compound & symmetry & system & theory & remark & result & experiment \\
\hline
fluorite MgF2 & Fm-3m & -3% uniaxial strain along [110] & GW (G0W0@PBE) & - & calculated band gap 10.09 eV & unstrained MgF2 (P42/mnm): band gap = 12.2 eV \\
niobium diselenide & P63/mmc & under 3 GPa & PBE+D3(BJ) & - & change in volume -4.894 % & - \\
Ti2Ta3C5 & C2/m & - & r²SCAN & - & energy of formation -0.92 eV per atom & - \\
strontium titanate & P4mm & - & GGA-PBEsol & - & calculated smallest direct gap 2.245 eV & SrTiO3 (cubic perovskite, Pm-3m): smallest direct gap = 3.77 eV (single crystal, 300 K, spectroscopic ellipsometry) \\
hafnium titanate & Pc & - & GGA-PBE & - & calculated smallest direct gap 3.357 eV & - \\
W3MoS2Se6 & P3m1 & under biaxial strain of +1.6% in the (0001) plane, other dimensions fixed & DFT-LDA & doubtful: the gap is so narrow that the bands may be inverted & hole mass (harmonic mean over directions) 0.902 m_e & - \\
Ca2MnP2 & Cm & - & GGA-PBE & - & volume 21.9 Å³ per atom & - \\
RuAg & P-6m2 & - & DFT-LDA & doubtful & net moment 0.00 μB per atom & - \\
InGa4P2As3 & R3m & - & GGA-PBEsol & - & energy of formation -0.30 eV per atom & - \\
Na3As-type rubidium antimonide & - & - & GGA-PBEsol & - & lowest optical phonon at the zone centre (negative if imaginary) 30.16 cm⁻¹ & - \\
InGaN2 & Cm & -1.5% uniaxial deformation along [010] & GGA-PBEsol & doubtful: the gap is so narrow that the bands may be inverted & mean electron mass 0.06 electron masses & - \\
layered perovskite distrontium ruthenate & I4/mmm & (001) plane strained biaxially by +1.6% & MACE-MPA-0 (machine-learned potential) & - & energy relative to the unstrained cell 3.525 meV/atom; mean in-plane stress, positive in tension 2.371 GPa & - \\
Co3Ni5Ge2Si2 & P3m1 & - & GGA-PBEsol & - & volume 10.9 Å³ per atom & - \\
Zr6AlSiC4 & P-6m2 & - & r²SCAN+rVV10 & - & density of states within about 0.4 eV of the Fermi level 0.267 states/eV per atom & - \\
Li2TaNbS6 & P4/m & under 6 GPa & RPBE+SOC & - & density of states within about 0.2 eV of the Fermi level 0.194 states/eV per atom & - \\
Cu4GaTaO8 & I-4m2 & - & PET-OMat-S (machine-learned potential) & - & lowest optical phonon at the zone centre (negative if imaginary) 84.63 cm⁻¹ & - \\
Ba2TiSnO6 & Pmm2 & (100) plane strained biaxially by +2.4% & GGA-PBE & - & energy relative to the unstrained cell 10.61 meV/atom; mean in-plane stress, positive in tension 4.981 GPa & - \\
Li8GeO6 & P63cm & - & GGA-PBEsol & - & lattice constant a 5.483 Å; lattice constant c 10.71 Å; density 2.669 g/cm³; mean distance to the nearest neighbour 1.883 Å & a = 5.501, c = 10.722 Å (diffraction) \\
InGaAl2O6 & Cm & - & PBE+D3(BJ) & - & calculated band gap 2.84 eV & - \\
Ge2SnSiO8 & Pm & (001) plane strained biaxially by +0.5% & rigid-ion Morse (force field) & - & energy relative to the unstrained cell 0.671 meV/atom; mean in-plane stress, positive in tension 2.215 GPa & - \\
Hf2NbO6 & P-3m1 & - & MACE-MPA-0 (machine-learned potential) & - & elastic constant C44 166.7 GPa; Poisson's ratio (Hill average) 0.334; longitudinal speed of sound in a polycrystal 6.602 km/s; transverse speed of sound in a polycrystal 3.293 km/s; elastic Debye temperature 497.6 K & - \\
Hg4SSe3 & Pm & - & GGA-PBEsol & without LO-TO splitting & top optical phonon 246 cm⁻¹ & - \\
ScGeGaTe4 & I-4m2 & - & PET-MAD-S 1.6 (machine-learned potential) & - & energy of formation -0.47 eV per atom & - \\
Ge2BiGaTe5 & P3m1 & - & rev-vdW-DF2 & - & density 6.763 g/cm³; mean distance to the nearest neighbour 2.946 Å; lattice constant a 4.229 Å; lattice constant c 16.83 Å; mean distance from the Bi site to its 6 nearest neighbours 3.163 Å & - \\
Fe2PtNi9 & P4/mmm & - & GGA-PBE & - & volume 11.5 Å³ per atom & - \\
Co2IrNiAs2 & P-62m & (0001) plane strained biaxially by -2% & GGA-PBE & doubtful & density of states within about 0.4 eV of the Fermi level 0.912 states/eV per atom; spin polarisation near the Fermi level -50.89 % & - \\
GaAlAsSb & R3m & (0001) plane strained biaxially by +2% & GGA-PBE & - & lattice constant a 4.307 Å; lattice constant c 20.57 Å; density 4.422 g/cm³; mean distance to the nearest neighbour 2.567 Å; shortest distance from Sb to its first shell of neighbours 2.658 Å; longest distance from Sb to its first shell of neighbours 2.692 Å & - \\
HfZrTi2O8 & Pm & +0.75% uniaxial strain along [010] & HSE06+D3(BJ) & - & calculated smallest direct gap 4.653 eV & - \\
Sc2GeSnO7 & Cm & - & HSE03 & - & calculated smallest direct gap 5.171 eV & - \\
Ti5SnN6 & C2/m & (001) plane strained biaxially by +1.5% & DFT-LDA & - & calculated band gap 0.00 eV & - \\
Ag2CuSn & Pmm2 & applied [001]–[100] shear of +4.5% & rev-vdW-DF2 & - & density of states within about 0.2 eV of the Fermi level 0.258 states/eV per atom & - \\
In2BP2As & I-4m2 & - & MACE-MPA-0 (machine-learned potential) & - & bulk modulus 69 GPa & - \\